Calculated properties

Compound	Space group	System	Functional	Remark	Result	measured
C16H8N2	No. 2	at 2 GPa	DFT (LDA)	-	me* 1.76 m₀	-
PtPdSi2	No. 225	-	TM	-	average volume per atom 14 Å³ per atom	-
Pd8Zn2Sb	No. 12	-	DFT-PBEsol	-	formation energy per atom -0.4 eV per atom	-
SrAg2AuGa4	No. 139	[001] axis strained uniaxially by +3.6%	DFT-r2SCAN	-	calculated band gap 0.0 eV	-
Cr3Ni	No. 65	-	SevenNet-0 (machine-learned potential)	doubtful: it relaxed to a cell whose proportions differ from the given one's by over 8%	formation energy per atom 0.0 eV per atom	-
luzonite Cu3AsS4	-	at 4.5 GPa	PET-MAD-S 1.6 (machine-learned potential)	-	average volume per atom 17 Å³ per atom	Cu3AsS4 (Pmn21) at ambient pressure: volume = 18.37 Å³/atom (diffraction)
MoCo7	No. 187	-	DFT-r2SCAN	doubtful; without LO-TO splitting	highest-frequency Γ mode without LO–TO splitting 279 cm-1	-
Hg6S4SeTe	No. 156	[11-20] axis strained uniaxially by -2%	DFT-r2SCAN	-	mean transverse normal strain 0.734 %	-
Pb4STe3	No. 123	-	GFN1-xTB (tight binding)	-	average volume per atom 29 Å³ per atom	-
AlSr2NbO6	P4/mmm	-	AM05	-	calculated min. direct gap 1.031 eV	-
zinc-blende SiGe	F-43m	+2% uniaxial strain along [001], other dimensions held	DFT-PBEsol	-	me* 0.27 m₀	-
Cs2FeSe2O6	No. 166	-	DFT-PBEsol	-	formation energy per atom -1.2 eV per atom	-